Computed values

- FeNi2 [C2/m]: DFT-r2SCAN net spin moment 1.45 Bohr magnetons per atom [measured: FeNi2 (alloy, Fm-3m): saturation moment per atom 1.444 μB (2 K, SQUID)]